Calculated properties

[AFQMC] O2Sr (Immm): cohesive energy = 4.478 eV/atom
[r2SCAN+D4+SOC] As3Cd2KMg2 (R-3m): calculated smallest direct gap = 0.560 eV
[DFT (r2SCAN)] HfIn3N3Zr5 (Cm): density = 8.133 g/cm³, mean distance to the nearest neighbour = 2.471 Å, lattice constant a = 5.671 Å, lattice constant b = 9.817 Å, lattice constant c = 7.725 Å, β of the conventional cell = 104.2 °
[hybrid DFT (HSE06)] As3In4P (Pmm2): calculated band gap = 0.62 eV
[PET-OMAD-S (machine-learned potential)] Al4As4GaSb (Imm2): bulk modulus = 62 GPa
[hybrid DFT (HSE06)] AlH3Na3Sb3Sc2 (R3): calculated smallest direct gap = 1.220 eV, hole mass (harmonic mean over directions) = 0.752 m_e
[DFT (r2SCAN)] Y2S3 (C2/c): mean distance from S to its 4 nearest neighbours = 2.743 Å
[PET-OMAD-S (machine-learned potential)] As4CdGa4S (R3m): volume = 23.1 Å³ per atom
[WC] TiMoCu2 (Imm2), on the lattice of TiMoAl2: density of states within about 0.2 eV of the Fermi level = 1.236 states/eV per atom, mean Fermi velocity = 1.730 10⁵ m/s
[r2SCANh+SOC] Mg5OSe4 (Immm): calculated smallest direct gap = 2.613 eV
[DFT-PBEsol] BCu2GaSeTe3 (P1): energy of formation = -0.08 eV per atom
[DFT (r2SCAN)] InGaAsSb (P4mm), -0.75% biaxial strain in the (001) plane: resistivity times mean free path, ρλ (in the basal plane) = 11.78 10⁻¹⁶ Ω m², resistivity times mean free path, ρλ (along c) = 61.21 10⁻¹⁶ Ω m², energy relative to the unstrained cell = 1.089 meV/atom, mean in-plane stress, positive in tension = -0.819 GPa
[SevenNet-0+D3(BJ) (machine-learned potential)] HfLi2O3 (Cmmm) (remark: without LO-TO splitting): top optical phonon = 643 cm⁻¹
[PET-MAD-S 1.6+D3(BJ) (machine-learned potential)] BSe (R-3m), (0001) plane strained biaxially by -0.8% (remark: without LO-TO splitting): top optical phonon = 1014 cm⁻¹
[optB88-vdW] La2LiMg3Pd4 (C222): density of states within about 0.4 eV of the Fermi level = 0.498 states/eV per atom, energy of mixing from Mg2LaPd2 and Li2LaPd2 in the I4/mmm structure = -4.044 meV/atom
[DFT (r2SCAN)] BaSi2 (P4332): volume = 25.5 Å³ per atom [measured: BaSi2 (P-3m1): volume 25.20 Å³/atom (diffraction)]
[PET-OMAD-S (machine-learned potential)] NZr2 (R-3m): elastic constant C44 = 16.35 GPa, Poisson's ratio (Hill average) = 0.382, longitudinal speed of sound in a polycrystal = 5.252 km/s, transverse speed of sound in a polycrystal = 2.299 km/s, elastic Debye temperature = 307.1 K
[DFT-PBEsol] O6STe (R-3), lattice parameters set to TeSeO6 values: calculated band gap = 0.82 eV
[DFT (LDA)] Fe2MoNiTa2 (C2/m) (remark: doubtful: it includes the strain energy of another functional's geometry): energy of mixing from Ta2Fe3Ni and Ta2Mo3Ni in the R-3m structure = 3.482 meV/atom
[hybrid DFT (HSE06)] AlGa2PSb2 (Imm2): mean electron mass = 0.10 electron masses
[DFT (r2SCAN)] Ir3Sc4 (R-3m): resistivity from phonons at 300 K (in the basal plane) = 25.29 μΩ cm, resistivity from phonons at 300 K (along c) = 22.20 μΩ cm, electron-phonon coupling constant λ = 0.291, electrons' mean free path at 300 K = 7.079 nm
[PBEsol on HSE06 bands with spin–orbit coupling] cubic AsGa: electron mobility at 300 K (mean over directions) = 9325 cm²/(V s), hole mobility at 300 K (mean over directions) = 415.4 cm²/(V s) [measured: electron mobility 8500 cm²/(V s) (ZnS type), hole mobility 400 cm²/(V s) (300 K, handbook's upper value for pure samples)]
[rev-vdW-DF2] O8PtSSe (Cm), (010) plane strained biaxially by +1.6%: volume = 14.0 Å³ per atom
[DFT (r2SCAN)] Cd2MnO3 (P63mc) (remark: not the ground state; without LO-TO splitting): top optical phonon = 490 cm⁻¹
[PET-OMAD-S (machine-learned potential)] Ta3ZrW2 (P4/mmm), +1% uniaxial strain along [001]: volume = 17.7 Å³ per atom
[DFT (LDA)] AlN3Y2 (Immm), (010) plane strained biaxially by +2.4%: volume = 12.7 Å³ per atom
[DFT-PBEsol] In2LaMgZn (I4mm): energy of formation = -0.35 eV per atom
[HISS] Au2GeSe3 (Cc): mean electron mass = 0.73 electron masses
[r2SCAN+rVV10] CoNiPt2Si2 (R3m), ε_biax = +1.5% in the (0001) plane, all other strains zero: density of states within about 0.2 eV of the Fermi level = 0.340 states/eV per atom, energy relative to the unstrained cell = 9.561 meV/atom, mean in-plane stress, positive in tension = 7.231 GPa
[DFT-PBEsol] chalcopyrite AgAlTe2, +1.6% strain along [110], no Poisson relaxation: lowest optical phonon at the zone centre (negative if imaginary) = 33.33 cm⁻¹
[HSEsol] TaNbO2Br4I2 (Cm), +0.8% uniaxial strain along [001]: calculated smallest direct gap = 1.788 eV
[DFT-PBEsol] stannite Cu2HgSnTe4 (remark: without LO-TO splitting): top optical phonon = 185 cm⁻¹